First-principles data

Sn3Ge5 (space group Pm) by GFN1-xTB (tight binding) -> volume 27.2 Å³ per atom
AgAuCd2 (space group No. 225) by r2SCAN+D3(BJ) -> volume 18.3 Å³ per atom; vs experiment: volume 18.35 Å³/atom (diffraction)
Zr3Al3C5 (space group P63/mmc), -3% biaxial strain in the (10-10) plane by r²SCAN -> volume 11.6 Å³ per atom
ordered Mg0.25Zn0.75O (space group No. 8), Cm configuration, 46% heteroatomic pairs by SevenNet-0 (machine-learned potential) -> volume 12.4 Å³ per atom